Computed values

crystal; space group; system; method; remark; result; experimental value
Sn2WO5; C2/m, monoclinic; -; PBEsol; -; "calculated density 6.322 g/cc; average nearest-neighbor distance ⟨d_NN⟩ 1.956 Å; lattice parameter along the a axis 14.25 Å; unit-cell parameter b 5.656 Å; lattice constant c 7.212 Å; angle β between the conventional lattice vectors a and c 115.0 °"; -
tetragonal WO3; P4/ncc, tetragonal; -; HSE06@PBE; -; calculated bandgap energy 2.62 eV; WO3 (phase not stated): band gap 2.8 eV (orthorhombic)
Mn2Al8Ge; P2_1/c, monoclinic; -; PBE; -; "lattice parameter along the a axis 6.033 Å; unit-cell parameter b 6.529 Å; lattice constant c 8.941 Å; angle β between the conventional lattice vectors a and c 92.90 °"; -
Ga3Al3NAs5; Pm; -2.4% uniaxial strain along [001]; PBEsol; -; "D(E) averaged from about 0.4 eV below to about 0.4 eV above E_F 0.037 states/eV per atom; strain energy E_s 4.748 meV per atom; uniaxial normal stress (compression negative) -3.158 GPa"; -
rocksalt ZrN; -; -; r2SCAN; -; "elastic constant C44 127.2 GPa; Poisson's ratio (Voigt–Reuss–Hill average) 0.249; polycrystalline longitudinal elastic wave velocity v_l 8.116 km s⁻¹; shear sound speed (polycrystalline) 4.692 km s⁻¹; elastic-constant Debye temperature T_D 676.0 K"; C44 138 GPa (295 K, neutron scattering), Poisson's ratio 0.25, Debye temperature 515 K (calorimetric)
CsCl-type MgPd; -; -; r2SCAN; doubtful; mean carrier speed at the Fermi energy 6.392 10⁵ m/s; -
2H-CuInO2; P63/mmc; +1.6% biaxial strain in the (11-20) plane; PBE; without LO-TO splitting; highest-frequency Γ mode without LO–TO splitting 645 cm⁻¹; unstrained CuInO2 (3-layer polytype, R-3m): highest zone-centre phonon 678 cm⁻¹ (powder, Raman)
BaAlBO3F2; P-62c, hexagonal; -; PBEsol; -; "lattice parameter along the a axis 4.873 Å; lattice constant c 9.275 Å; calculated density 4.546 g/cc; average nearest-neighbor distance ⟨d_NN⟩ 1.732 Å"; a = 4.888, c = 9.403 Å (single crystal, 296 K, single-crystal X-ray diffraction)